Simulation summary

CHGNet 0.3.0+D3(BJ) (machine-learned potential) gives zinc-blende CuCl in F-43m (+1.5% biaxial strain in the (110) plane) a cell volume per atom of 18.9 Å^3/atom. Experimentally, unstrained CuCl (F-43m) has a volume of 19.90 Å³/atom (diffraction).
PBE+U predicts that Cu3Cr2NiO6 in C2/m has a cell volume per atom of 11.4 Å^3/atom.
AM05 gives PbSnS2 in R-3m a cell volume per atom of 24.8 Å^3/atom.
PBEsol predicts that MgAg2 in Immm ([001] axis strained uniaxially by -2.25%) has a cell volume per atom of 17.1 Å^3/atom.